Computed values

When BaLa2O4 [Pnma] is calculated with HSE, the ΔEf is -3.25 eV per atom.
We ran r2SCANh on ZnTe [F-43m] and found that its calculated Eg^dir is 2.34 eV, its theoretical density is 5.61 g/cm3 and its energy relative to competing phases is -428 meV/atom. In experiments on ZnTe (F-43m), the band gap is 2.26 eV (cubic, 300 K) and the density is 5.51 g/cm³ (300 K).
We ran r²SCAN on ZrGeO4 [I4_1/a, #88] and found that its theoretical density is 6.00 g/cm3, its energy relative to competing phases is -12 meV/atom and its cohesive energy Ec is 6.26 eV per atom.
We ran r²SCAN on the (011) surface of ZrIrZn [Cmcm] and found that its work function φ is 3.78 eV.
When the Na2BeSe2(010) surface [Ibam, #72] is calculated with r²SCAN, the γ_surf is 0.28 J m-2.
We ran r²SCAN on La2InGa2 [Cmmm, #65] and found that its shear modulus is 37 GPa and its elastic modulus is 90 GPa.
We ran r²SCAN on CoAl5 [I4/mcm, #140] and found that its ΔEf is -0.23 eV per atom.
We ran r2SCAN+rVV10 on HfMoSb4 [Cm, #8] and found that its ΔEf is -0.26 eV per atom.
When the CaIn(110) surface [Pm-3m, #221] is calculated with r²SCAN, the γ_surf is 0.69 J m-2.
When Ca2Nb2O7 [P2_1, #4] is calculated with r2SCAN, Reuss's bound at 300 K, the Reuss bulk modulus KR at room temperature (r2SCAN) is 113.5 GPa.
When MgBeSe2 [I-42d, #122] is calculated with the RPA on the bulk modulus (on r2SCAN's orbitals), the bulk modulus in the random-phase approximation is 65 GPa.
When Cu2NiSiO5 [C2/m] is calculated with r2SCAN+U, the bulk modulus B is 117 GPa.
We ran r2SCAN+rVV10 on Mg2ZnTe3 [Cmc21] and found that its theoretical density is 4.35 g/cm3, its energy relative to competing phases is 13 meV/atom and its cohesive energy Ec is 2.97 eV per atom.
When InSb2Se3 [P-1] is calculated with r2SCAN+rVV10, the shear modulus is 16 GPa and the elastic modulus is 41 GPa.
When the Dy3GaS6(110) surface [Cmc2_1, #36] is calculated with r2SCAN+rVV10, the γ_surf is 0.80 J m-2.
We ran r²SCAN on La2Ge2Si [C2/m, #12] and found that its average volume per atom is 24.7 Å³/atom.
We ran diffusion Monte Carlo on cohesion (with LDA's fixed nodes) on Sr2BeO3 [C2/c, #15] and found that its atomisation energy per atom calculated with diffusion QMC is 5.426 eV per atom.
When MnGa2F6 [Pnma, #62] is calculated with r2SCAN+U, the calculated Eg^dir is 4.33 eV.
When CoTi5Se10 [P-1] is calculated with r²SCAN, the average volume per atom is 20.8 Å³/atom.
We ran r2SCANh on Ca2NiOsO6 [P21/c] and found that its largest atomic magnetic moment is 1.66 μB, its net magnetization is 0.00 T and its FM stabilisation energy against the most favourable competing order is -40 meV per magnetic atom. Measurements on it find a saturation moment per atom of 0.048 μB (powder, 5 K, SQUID hysteresis loop to 5 T).
We ran r2SCAN+rVV10 on LaCCl [C2/m, #12] and found that its magnetization M is 0.00 μ_B/atom.
We ran r²SCAN on Li3Cu13 [Im-3m] (remark: the crystal is unstable) and found that its energy released in the reaction with solid sulfur is 4.50 eV per S atom.
We ran HSE on MgMnTi2O6 [R3] and found that its calculated Eg^dir is 3.39 eV.
When SrMg3H8 [Pm-3m] is calculated with r²SCAN, the theoretical density is 2.20 g/cm3, the cohesive energy Ec is 2.33 eV per atom and the density of states at the Fermi energy is 0.057 per eV per atom.
We ran r²SCAN on the FeNi5P(100) surface [P4/mmm, #123] and found that its γ_surf is 2.26 J m-2.
When SiAs4Se8 [F-43m] is calculated with a photovoltaic cell's simulation (drift-diffusion, with HSE06's gap and AMSET on r2SCAN's bands), the power conversion efficiency under 450 nm laser illumination is 16.1 %, the fill factor (FF) under a 450 nm laser is 75 %, the short-circuit current per unit incident power under 450 nm laser illumination is 363 mA/W and the open-circuit voltage (VOC) at a laser wavelength of 450 nm is 0.59 V.
We ran r²SCAN on Zn2VO4 [Imma, #74] and found that its largest atomic magnetic moment is 0.77 μB, its net magnetization is 0.00 T and its FM stabilisation energy against the most favourable competing order is -16 meV per magnetic atom.
We ran PBEsol+DMFT at 600 K with a fixed double counting on ScMn6GaGe5 [P-6m2, #187] and found that its proportion of states on the magnetic ions at the poorer edge of the DMFT band gap, defined as 0 if the gap is absent or set by a broad band is 0.00 %.
We ran r²SCAN on KNb4O5F [P4/mmm, #123] and found that its shear modulus is 97 GPa and its elastic modulus is 241 GPa.
When ε1-Cu3Ge is calculated with r²SCAN, the bulk modulus B is 144 GPa.
When BaCuTeF [P2_1/m, #11] is calculated with r2SCAN+rVV10, the average volume per atom is 22.5 Å³/atom.
When AgMnF6 [P-1] is calculated with HSE (remark: the magnetic order is undecided), the magnetization M is 0.25 μ_B/atom.